Computed values

LiHg$_{3}$ in P6$_{3}$/mmc, No. 194 by r²SCAN+D3(BJ) (remark: doubtful: it includes the strain energy of another functional's geometry) => ΔH$_{f}$ -0.23 eV/atom [experiment: formation enthalpy -113 kJ/mol]
Li3Bi in P63/mmc by DFT-PBEsol => ΔH$_{f}$ -0.55 eV/atom [experiment: Li3Bi (Fm-3m): formation enthalpy -234 kJ/mol, or -0.607 eV/atom]
In$_{3}$As$_{2}$Sb in I-4m2, No. 119 by DFT-PBE (remark: doubtful: it includes the strain energy of another functional's geometry) => ΔH$_{f}$ -0.16 eV/atom
H$_{4}$NBr phase IV by PBE+D3(BJ) (remark: doubtful: it includes the strain energy of another functional's geometry) => ΔH$_{f}$ -0.64 eV/atom [experiment: H4NBr (solid, Pm-3m): formation enthalpy -270.8 kJ/mol (298 K)]
1T-HfS$_{2}$ in P-3m1, No. 164, 2D slab, 1-layer by DFT-PBE (remark: doubtful: it includes the strain energy of another functional's geometry) => ΔH$_{f}$ -1.63 eV/atom
ordered Mg$_{0.25}$Zn$_{0.75}$SiN$_{2}$ in P1, No. 1 by PBE+D2 (remark: doubtful: it includes the strain energy of another functional's geometry) => ΔH$_{f}$ -1.00 eV/atom
Ge2BiSbTe5 in Cm by DFT-PBE => ΔH$_{f}$ -0.09 eV/atom
low cristobalite (SiO$_{2}$) by SevenNet-0 (machine-learned potential) => ΔH$_{f}$ -2.85 eV/atom [experiment: formation enthalpy -909.5 kJ/mol, or -3.142 eV/atom (α-cristobalite, 298 K)]
Al$_{6}$N$_{3}$AsP$_{2}$ in P31m, No. 157 by RPBE+D3 (remark: doubtful: it includes the strain energy of another functional's geometry) => ΔH$_{f}$ -0.62 eV/atom
Sc2BiO4Cl in P4/mmm by DFT-PBEsol => ΔH$_{f}$ -2.55 eV/atom
ScGaY2N4 in Pm by DFT (LDA) => ΔH$_{f}$ -1.52 eV/atom
M'-type YTaO$_{4}$ by DFT-r2SCAN (remark: doubtful: it includes the strain energy of another functional's geometry) => ΔH$_{f}$ -3.60 eV/atom [experiment: formation enthalpy -2067 kJ/mol (M' monoclinic, powder, 298 K, oxide melt solution calorimetry with literature oxide enthalpies)]